Simulation summary

CrPu₂VO₆ (chromium plutonium vanadium oxide) (P2₁/c) / DFT (r2SCAN) / calculated energy gap: 0.11 eV
CaMgBeN₂ (calcium magnesium beryllium nitride) (P4/nmm) / r2SCAN+rVV10 / density: 2.34 g/cc / energy relative to competing phases: 107 meV per atom / atomisation energy per atom: 4.57 eV/atom
NaTcO3 (Pnma) / DFT (r2SCAN) / cell volume per atom: 11.0 A^3/atom
Ti7AlH2 (P4/mmm) / DFT (r2SCAN) / largest atomic magnetic moment: 0.43 μ_B / saturation magnetization: 0.09 T / magnitude of the spin polarization at the Fermi level: 5 % / lowest energy among non-FM spin configurations, referenced to FM: 8 meV per magnetic atom
Ca₂AsBr (R3̄m) / HSEsol / formation energy per atom: -1.72 eV/atom
AgCuSiS₃ (P2₁) / r2SCANh / calculated minimum direct band gap: 2.66 eV / density: 4.23 g/cc / energy relative to competing phases: 11 meV per atom
LaTiO₃ (lanthanum titanium oxide) (R3̄c) / DFT (r2SCAN) / cell volume per atom: 12.4 A^3/atom [experiment: LaTiO3 (Pm-3m): volume 12.05 Å³/atom (diffraction)]
Ba₄Fe₄O₉F₂ (C2) / DFT (r2SCAN) / cell volume per atom: 14.0 A^3/atom
Y₂Sc₃Cu₅Ge₅ (yttrium scandium copper germanide) (R3m) / DFT (r2SCAN) / density: 6.29 g/cc / energy relative to competing phases: 31 meV per atom / atomisation energy per atom: 4.65 eV/atom / electronic DOS g(EF): 0.13 per eV per atom
NdSb (Fm-3m) / DFT (r2SCAN) / density: 6.73 g/cc / energy relative to competing phases: -279 meV per atom / electronic DOS g(EF): 0.11 per eV per atom
ThNF (P4/nmm) / hybrid DFT (HSE06) / cell volume per atom: 16.4 A^3/atom
CsMgP (cesium magnesium phosphide) (P4/nmm) / DFT-PBE / cell volume per atom: 30.5 A^3/atom